Computed values

low quartz (SiO2) by HSE06@PBE => computed electronic band gap 7.7 eV; vs measured: band gap = 9.0 eV (quartz, approximate)
LaYLu2O6 (Pm, no. 6), -1% uniaxial strain parallel to [100] by HSE06@PBE => computed electronic band gap 5.4 eV
KLaAl2Ge2 (Pmm2, no. 25) by PBE => computed electronic band gap 0.0 eV
SnGeSi4 (P3m1, no. 156), uniaxial ε_[1-100] = +1.5%, ε_⊥ = 0 by PBE (remark: doubtful: the gap is so narrow that the bands may be crossed or inverted) => computed electronic band gap 0.1 eV
CrOCl, ultrathin sheet by r2SCAN => computed electronic band gap 1.7 eV
orthorhombic PbO, Pbcm starting structure by rev-vdW-DF2 => computed electronic band gap 2.0 eV; vs measured: band gap = 2.67 eV (orthorhombic, 300 K, indirect)
LaLuO3 (P3m1, no. 156), (0001) biaxial strain, ε = -1% by r2SCAN => computed electronic band gap 4.6 eV; vs measured: LaLuO3 (Pnma): optical gap = 5.6 eV (at an unstated temperature, on a single crystal)
WS2, ultrathin sheet, in-plane ε_xx = ε_yy = +1% by HSE06@PBE => computed electronic band gap 2.2 eV
matlockite-type BaFCl (P4/nmm, no. 129), at a pressure of 1 GPa by HSE06@PBE => computed electronic band gap 6.8 eV
K2Sn2PSb (P3m1) by PBEsol => computed electronic band gap 0.2 eV
ordered SnS0.5Se0.5, ultrathin sheet, ΔL/L_0 = +3.2% along the in-plane direction orthogonal to a shortest lattice vector, other dimensions clamped by HSE06@PBE => computed electronic band gap 1.6 eV
In4AsN3 (P-43m, no. 215), uniaxial ε_[111] = +2.25%, ε_⊥ = 0 by PBE => computed electronic band gap 0.0 eV
ilmenite-type ZnSnO3 (R-3, no. 148), at a pressure of 4.5 GPa by PBEsol => computed electronic band gap 1.6 eV; vs measured: ZnSnO3 (R-3) at ambient pressure: optical gap = 3.7 eV (at an unstated temperature, by optical absorption)
wurtzite BeO (P63mc, no. 186), (0001) biaxial strain, ε = +1% by r2SCAN => computed electronic band gap 8.1 eV; vs measured: unstrained BeO (wurtzite, P63mc): band gap = 10.6 eV
GeSi2O6 (C222, no. 21) by HSE06+D3(BJ) => computed electronic band gap 6.2 eV
Ge2ScSbTe5 (Cm, no. 8) by HSE06 => computed electronic band gap 0.6 eV
HgMgS2 (P3m1), +2% uniaxial strain along [0001], other dimensions held by GW (G0W0@PBE) => computed electronic band gap 1.3 eV
Nb3VO8 (Cmmm), -2% uniaxial strain along [010] by HSE06 (remark: not the ground state) => computed electronic band gap 0.0 eV
PtPb2 (P31m) by r²SCAN+rVV10 => computed electronic band gap 0.0 eV
BiInS2Te (Imm2) by PBEsol => computed electronic band gap 1.1 eV
Pt3NiAl4 (R3, no. 146) by PW91 => computed electronic band gap 0.0 eV
2H-WTe2 (P63/mmc, no. 194) by LDA => computed electronic band gap 0.8 eV; vs measured: WTe2 (1T', 6-layer polytype): band gap = 0.06 eV (quantum spin Hall monolayer on bilayer graphene/6H-SiC, ARPES)
Ge7S2Se5 (C2/m, no. 12) by PBE0@PBE (remark: doubtful: the step to a band edge, which was taken from another method's bands, may not hold here) => computed electronic band gap 0.0 eV
TiGeO4 (Cmmm) by HSE06 => computed electronic band gap 2.8 eV
HfTaSi4 (F222, no. 22) by revTPSS => computed electronic band gap 0.0 eV
GePtS2Se2 (P3m1, no. 156), (0001) plane strained biaxially by +3%, remaining dimensions unchanged by PBE+D3(BJ) => computed electronic band gap 0.0 eV
ordered Sn0.125Si0.875 (P-43m, no. 215), (001) biaxial strain, ε = +0.5% by LDA (remark: doubtful: the gap is so narrow that the bands may be crossed or inverted) => computed electronic band gap 0.1 eV
Na3AlCSe (Ima2), +2% biaxial strain in the (001) plane by PBEsol => computed electronic band gap 0.5 eV
LaAgZnAs2 (P3m1, no. 156), applied [1-100]–[0001] shear of +3.6% by PBE => computed electronic band gap 0.3 eV
Hf4S5Se3, sheet by LDA => computed electronic band gap 0.6 eV
LiZnN (P-43m) by r²SCAN0 => computed electronic band gap 3.2 eV; vs measured: LiZnN (F-43m): band gap = 1.98 eV (photoacoustic spectroscopy)
t-ZrO2, (110) biaxial strain, ε = -3.6% by BLYP => computed electronic band gap 3.8 eV; vs measured: unstrained ZrO2 (tetragonal, P42/nmc): band gap = 5.8 eV